Calculated properties

We ran r²SCAN on the (011) face of orthorhombic AlAu [Pnma] and found that its work function is 4.22 eV.

When tetragonal Hf2Si2Ta [P4/mbm] is calculated with r²SCAN, the modulus of rigidity (G) is 122 GPa and the Young's modulus is 297 GPa.

When hexagonal CoSn8 [P-62m] is calculated with r²SCAN, the net magnetic moment μ is 0.00 μ_B/atom.

When Heusler Co2GaNb is calculated with r²SCAN, the D_calc is 8.96 g/cm³, the decomposition energy (negative if stable) is -117 meV/atom, the cohesive energy Ec is 5.03 eV atom⁻¹ and the electronic density of states at the Fermi level N(EF) is 0.20 per eV per atom.

We ran r²SCAN on tetragonal AlCdInTe4 [I-4] and found that its heat of formation is -0.55 eV atom⁻¹.

Experiment gives NaFeO2 (Pna21) a formation enthalpy of -698.3 kJ/mol, or -1.809 eV/atom (orthorhombic, 298 K). When β-sodium ferrite is calculated with HSE, the heat of formation is -1.80 eV atom⁻¹.

We ran r²SCAN+rVV10 on rhombohedral BaBrNSr [R-3m] and found that its heat of formation is -1.52 eV atom⁻¹.

Experiment gives KInSe2 (C2/c) an optical gap of 2.71 eV (at an unstated temperature, from a Tauc plot of absorption, on a film). We ran HSE on KInSe2 [I-42d] and found that its calculated direct band gap is 2.34 eV, its D_calc is 3.86 g/cm³ and its decomposition energy (negative if stable) is 33 meV/atom.